First-principles data

At the r2SCAN meta-GGA level, cubic CaYCu₄ in F4̄3m, #216 shows a density of states within about 0.2 eV of the Fermi level of 0.542 states/eV per atom.
At the DFT (PBEsol) level, Ba3Se2Te in P-3m1 shows a bulk modulus of 37 GPa.
Experiment gives SnS2 (P-3m1) an electron mobility of 50 cm²/(V s) (single crystal), an electron mobility of 51.5 cm²/(V s) (295 K, Hall mobility, highest value in a review's table) and an electron mobility of 18 cm²/(V s) (Hall mobility, n-type). According to PBEsol on HSE06 bands with spin–orbit coupling, 4H-SnS₂ has an electron mobility at 300 K (mean over directions) of 90.40 cm²/(V s), an electron mobility at 300 K (in the basal plane) of 98.55 cm²/(V s) and an electron mobility at 300 K (along c) of 74.10 cm²/(V s).
At the Stillinger-Weber (force field) level, tetragonal ordered HgS₀.₂₅Se₀.₅Te₀.₂₅ in P4̄m2, #115 shows an elastic constant C44 of 22.19 GPa, a Poisson's ratio (Hill average) of 0.347, a longitudinal speed of sound in a polycrystal of 3.029 km/s, a transverse speed of sound in a polycrystal of 1.466 km/s and an elastic Debye temperature of 160.3 K.
According to r2SCAN meta-GGA, monoclinic NaO₃ in P2₁, #4 (at 5 GPa) (remark: doubtful: the cell's symmetry or starting geometry may have kept it from a lower structure) has a density of states within about 0.2 eV of the Fermi level of 0.947 states/eV per atom.
At the LAK level, Fr2CsCuF6 in Fm-3m (remark: doubtful: it includes the strain energy of another functional's geometry) shows a formation energy of -2.6 eV per atom.
At the HSE06+D3(BJ) level, orthorhombic InSbS₃ in Cmc2₁, #36 (on the lattice of InAsS3) shows a calculated band gap of 0.9 eV.
According to r2SCAN meta-GGA, eta-AuSn₄ in Ccce, #68 (+0.8% uniaxial strain along [100]) (remark: without LO-TO splitting) has a highest zone-center phonon of 135 cm⁻¹.
At the DFT-LDA level, trigonal ZnTiTeO₆ in P312, #149 shows a mean electronic relative permittivity of 5.220, a long-wavelength refractive index (mean over directions) of 2.285 and a birefringence (extraordinary less ordinary index) of -0.354.
At the r2SCAN meta-GGA level, tetragonal MgCuGa in I4mm, #107 (on the lattice of MgPdGa) shows a mean distance to the nearest neighbour of 2.650 Å and a mean distance from the Cu site to its 14 nearest neighbours of 2.917 Å.
At the MS-B86bl level, orthorhombic TiSi₂C₃ in Pmm2, #25 shows a formation energy of -0.1 eV per atom.
At the r2SCAN meta-GGA level, Cu2CdSiS4 in Pmn21 (+0.75% uniaxial strain along [010]) shows a static dielectric constant of 9.